Simulation summary

Calculations on Lu2TcAg in P4/mmm with r²SCAN yield an atomic volume of 20 A^3/atom.

With r2SCAN+rVV10, we obtain for Br3In5Se5 in P3m1 an enthalpy of formation of -0.8 eV per atom.

With r²SCAN, we obtain for Li13Sn5 in P-3m1 an atomic volume of 18 A^3/atom. In the lab, it shows a volume of 18.20 Å³/atom (diffraction).

With r²SCAN, we obtain for C2CoLu in Amm2 a modulus of elasticity in shear of 108 GPa and an E of 272 GPa.

Calculations on BiCdO2I in P21/m with HSE06 yield a calculated smallest direct band-gap energy Eg,dir of 3.04 eV, a ρ of 6.79 g cm⁻³ and a ΔE vs. competing phases of -34 meV atom⁻¹. Experiment gives BiCdO2I (alloy, I4/mmm) a band gap of 2.52 eV (nanostructure, optical absorption edge).

With r2SCAN+D4, we obtain for Hg2SbBr in Pmma a me* of 0.10 m_e.

Calculations on RbTiF5 in Pmma with HSE06 yield a calculated smallest direct band-gap energy Eg,dir of 6.37 eV.

Calculations on Nb2O5 in I4_1/amd (gap: G0W0, wavelength: 589, thickness: 500) with r2SCAN with independent particles and G0W0's gap, where absorption reaches 1 per μm (remark: by direct transitions alone, 0.93 eV above the indirect gap) yield a photon energy at which the absorption coefficient reaches 1 μm⁻¹ of 3.98 eV.

Calculations on ScOCl in Cmcm with HSE06 yield a calculated smallest direct band-gap energy Eg,dir of 6.03 eV.

Calculations on RhGa2Al in P42/mnm with r²SCAN yield a root mean square Fermi velocity of 4.00 10⁵ m/s.

With r2SCAN+rVV10, we obtain for Re3SnAs6 in Cmce a ρ of 10.82 g cm⁻³, a ΔE vs. competing phases of -9 meV atom⁻¹ and a cohesive energy per atom of 4.70 eV per atom.

Calculations on GeLaRu in P4/nmm with PBEsol yield a ρ(300 K) of 55 μΩ-cm.

Calculations on Pd3Pb in Pm-3m with r²SCAN yield a current spin polarization P (majority minus minority) of 0.0 %.

Calculations on K2O4PTl in Imm2 with HSE06 with spin-orbit coupling yield a HSE06 Rashba coefficient αR at the VBM of 0.14 eV Å, an overall proportion of CBM spin polarization along one axis from HSE06 of 70 %, a direct–fundamental bandgap difference ΔEg in HSE06 with SOC of 0.00 eV, an overall single-axis fraction of the VBM spin texture (HSE06) of 84 % and a valley splitting at the valence band maximum (HSE06) of 0.000 meV.

With r²SCAN, we obtain for BeF4Li2 in I-42m an ε∞ of 1.78, a lowest optic-mode frequency ω_opt,min of 152 cm-1, a highest Γ-point phonon frequency including LO–TO splitting of 924 cm-1, a total width Δω of the hyperbolic spectral ranges of 115 cm-1 and an ω_min of the polar optical modes of 152 cm-1.

With r2SCAN+rVV10, we obtain for WS3 in P21/m a magnetic moment per atom of 0.0 μB/atom.